Simulation summary

C3 Nb2 Ta2 Ti2 [No. 12] / DFT (r2SCAN) / shortest distance from C to its first shell of neighbours: 2.137 Å / longest distance from C to its first shell of neighbours: 2.203 Å
Rh2 Ru1 Sn3 U3 [No. 174], +1.5% biaxial strain parallel to (0001) / BEEF-vdW / volume: 21.8 Å³ per atom
Br1 H4 In1 Na2 O4 [No. 129] / hybrid DFT (HSE06) / electron effective mass: 0.43 electron masses
C1 Cr1 N5 Nb1 W4 [No. 6] / hybrid DFT (HSE06) / density of states within about 0.4 eV of the Fermi level: 0.209 states/eV per atom / spin polarisation near the Fermi level: 17.30 % / largest spin moment on one atom: 2.763 μB
Be1 Hg3 Se1 Te3 [No. 38] / DFT-PBEsol / reflectance at 589 nm: 37.65 % / refractive index at 589 nm: 3.422 / extinction coefficient at 589 nm: 1.549 / refractive index at 193 nm: 1.470 / extinction coefficient at 193 nm: 2.174
Zr8NiPtGa2 [P422] / MACE-MPA-0 (machine-learned potential) / formation energy: -0.50 eV per atom
Ba2ZnSeO6 [Fm-3m] / DFT-PBEsol / volume: 12.6 Å³ per atom
WRe4Al [F-43m] / hybrid DFT (HSE06) / lowest optical phonon at the zone centre (negative if imaginary): 23.62 cm⁻¹
LiCoC2O6 [R-3] / hybrid DFT (HSE06) / volume: 8.6 Å³ per atom
Hg1 Na2 Se4 Sn1 [No. 121] / DFT-PBEsol / theoretical smallest direct gap: 1.323 eV
Ge2AlTaO6 [R-3] / DFT (LDA) / theoretical smallest direct gap: 2.527 eV
In2Ga2SeTe3 [R3m], -3.6% biaxial strain in the (0001) plane / DFT (r2SCAN) / lattice constant a: 4.078 Å / lattice constant c: 42.78 Å / density: 6.717 g/cm³ / mean distance to the nearest neighbour: 2.919 Å / shortest distance from In to its first shell of neighbours: 2.818 Å / longest distance from In to its first shell of neighbours: 3.064 Å
Co4 Ni3 Pt1 [No. 25] / DFT-PBEsol / lowest optical phonon at the zone centre (negative if imaginary): 69.26 cm⁻¹
Co1 Cu2 I4 [No. 42], +2.25% biaxial strain parallel to (001) / DFT (LDA) / largest spin moment on one atom: 2.131 μB
Ag1 In1 Zr1 [No. 189] / PET-MAD-S 1.6 (machine-learned potential) / elastic constant C44: 58.44 GPa / Poisson's ratio (Hill average): 0.339 / longitudinal speed of sound in a polycrystal: 4.040 km/s / transverse speed of sound in a polycrystal: 1.995 km/s / elastic Debye temperature: 244.5 K
TaNbPd3 [P4mm] / PET-OMat-S (machine-learned potential) / volume: 16.4 Å³ per atom
Cr2 O5 Sr2 [No. 47], ferromagnetic order / PBEsol+U+SOC / theoretical band gap: 0.00 eV
Al1 In1 N4 Sc2 [No. 10] / GW (G₀W₀@PBE) / theoretical band gap: 2.54 eV
In4AlP3As2 [Imm2] / DFT (r2SCAN) / bulk modulus: 68 GPa
Cu2SnS2Se [Cmc21] / BEEF-vdW / formation energy: -0.34 eV per atom
Bi2 Ca1 Sn2 [No. 194] / DFT-PBEsol / formation energy: -0.19 eV per atom
As1 B4 N1 P2 [No. 25] / r2SCAN0 / volume: 10.5 Å³ per atom
zinc-blende MgSe [F-43m], +1.12% shear strain between [001] and [110] / DFT (r2SCAN) / hole mass (harmonic mean over directions): 0.571 m_e / energy relative to the unstrained cell: 0.269 meV/atom / shear stress: 0.292 GPa
brannerite-type ZnV2O6, uniaxial strain ε = -1% along [001] / DFT (r2SCAN) / lattice constant a: 9.262 Å / lattice constant b: 3.510 Å / lattice constant c: 6.506 Å / density: 4.464 g/cm³ / mean distance to the nearest neighbour: 1.745 Å / shortest distance from O to its first shell of neighbours: 1.669 Å; vs experiment: ZnV2O6 (monoclinic ambient phase, C2/m): a = 9.265, b = 3.524, c = 6.589 Å (300 K, powder XRD, on the paper's own axes); unstrained ZnV2O6 (C2): density 4.38 g/cm³ (single crystal, X-ray density)